First-principles data

Q: What does r²SCAN+U give for CuZnFe4O8 (space group Cm)?
A: The volume is 10.7 Å^3/atom.

Task: estimate the DFT-PBE result for LaVN2 (space group P4/mmm).
Answer: density 6.57 g/cm^3, energy of cohesion 6.19 eV/atom and total density of states (TDOS) at EF 0.19 per eV per atom

Task: estimate the r²SCAN+rVV10 result for BaCu3O4 (space group Cmmm).
Answer: density 5.55 g/cm^3, energy above the convex hull of competing phases 25 meV atom⁻¹ and energy of cohesion 4.58 eV/atom

Task: estimate the r²SCAN+U result for Ba3Mo2O6 (space group I4/mmm).
Answer: maximum on-site magnetic moment 1.44 μ_B, volume magnetization μ0M 0.00 T, magnitude of the spin polarisation P at the Fermi energy 0.0 % and ferromagnetic stabilization energy relative to the lowest competing magnetic order -111 meV per magnetic atom

Task: estimate the DFT-r2SCAN result for hexagonal K2MnF6.
Answer: maximum on-site magnetic moment 2.44 μ_B, volume magnetization μ0M 0.27 T and ferromagnetic stabilization energy relative to the lowest competing magnetic order 0.0 meV per magnetic atom

Q: What does r²SCAN+U give for CdNiF5 (space group P-1)?
A: The density is 4.98 g/cm^3 and the energy above the convex hull of competing phases is 8 meV atom⁻¹.

Task: estimate the r²SCAN+rVV10 result for Sr3P2S8 (space group P-3m1).
Answer: ΔEf -1.39 eV/atom

Q: What does r²SCAN+rVV10 give for Pd3Te4 (space group R-3m)?
A: The volume is 23.3 Å^3/atom.

Task: estimate the r²SCAN+rVV10 result for Cs2AgAsBr6 (space group P4mm).
Answer: net magnetic moment μ 0.00 μ_B/atom

In experiments on Na3BS3 (C2/c), the volume is 20.90 Å³/atom (diffraction).
Q: What does DFT-PBE give for Na3BS3 (space group P321)?
A: The volume is 21.8 Å^3/atom.

Q: What does DFT-r2SCAN give for BeAlB (space group F-43m)?
A: The ΔEf is -0.09 eV/atom.

Task: estimate the DFT-r2SCAN result for MgMnCo4 (space group F-43m).
Answer: density 6.87 g/cm^3, energy of cohesion 4.01 eV/atom and total density of states (TDOS) at EF 0.66 per eV per atom

Task: estimate the DFT-r2SCAN result for SmBi (space group Fm-3m) (remark: 4f moments left out).
Answer: net magnetic moment μ 0.00 μ_B/atom

Q: What does DFT-HSE06 give for La2Lu4O9 (space group C2/m)?
A: The calculated smallest direct gap is 5.42 eV.

Task: estimate the DFT-PBE result for Cs2LiBS3 (space group Pc).
Answer: net magnetic moment μ 0.00 μ_B/atom

Q: What does r²SCAN+rVV10 give for Ga2HfF6 (space group R-3)?
A: The net magnetic moment μ is 0.00 μ_B/atom.

Task: estimate the DFT-r2SCAN result for FeS (space group P63mc).
Answer: net magnetic moment μ 0.00 μ_B/atom

Q: What does DFT-HSE06 give for ThSe3 (space group P21/m)?
A: The calculated energy gap is 1.92 eV.

Task: estimate the r²SCAN+rVV10 result for Cs2PoF6 (space group Fm-3m).
Answer: ΔEf -2.72 eV/atom

Task: estimate the r²SCAN+U result for MnSn(BO3)2 (space group R-3).
Answer: calculated energy gap 3.13 eV

Experimentally, PbWO4 (I41/a) has a band gap of 3.9 eV (scheelite).
Task: estimate the G0W0 with spin-orbit coupling result for scheelite-type PbWO4.
Answer: calculated energy gap 4.68 eV

Q: What does DFT-r2SCAN give for Ba3Dy4O9 (space group R3)?
A: The density is 7.36 g/cm^3.

Q: What does DFT-r2SCAN give for BaIr2P2 (space group I4/mmm)?
A: The ΔEf is -0.98 eV/atom.

Task: estimate the DFT-r2SCAN result for MnAg7O2 (space group R-3m).
Answer: maximum on-site magnetic moment 2.92 μ_B, volume magnetization μ0M 0.00 T, magnitude of the spin polarisation P at the Fermi energy 0.0 % and ferromagnetic stabilization energy relative to the lowest competing magnetic order -46 meV per magnetic atom

Q: What does DFT-PBE give for Zr2ZnGa7 (space group Pmmm)?
A: The net magnetic moment μ is 0.00 μ_B/atom.

Task: estimate the r²SCAN+D4 result for Li6Mo2I9Br3 (space group P-62m).
Answer: calculated smallest direct gap 2.33 eV

Q: What does DFT-PBE give for Gd6InSn (space group Fm-3m)?
A: The net magnetic moment μ is 5.73 μ_B/atom.

As measured, NaAgF4 (I4/mcm) has a volume of 13.50 Å³/atom (diffraction).
Q: What does DFT-PBE give for NaAgF4 (space group I4/mcm)?
A: The volume is 14.4 Å^3/atom.

Task: estimate the DFT-r2SCAN result for MgIn2SiP4 (space group Pc).
Answer: ΔEf -0.44 eV/atom

Q: What does DFT-PBE give for K3CrO4 (space group I-42m)?
A: The volume is 19.1 Å^3/atom.

Q: What does DFT-r2SCAN give for HoAsSe (space group Pnma) (remark: 4f levels left out)?
A: The calculated energy gap is 0.00 eV.

When Ni3N (hexagonal, P6322) is measured, the density is 7.66 g/cm³.
Q: What does DFT-r2SCAN give for Ni3N (space group P6322)?
A: The density is 8.22 g/cm^3, the energy above the convex hull of competing phases is 31 meV atom⁻¹, the energy of cohesion is 4.66 eV/atom and the total density of states (TDOS) at EF is 0.53 per eV per atom.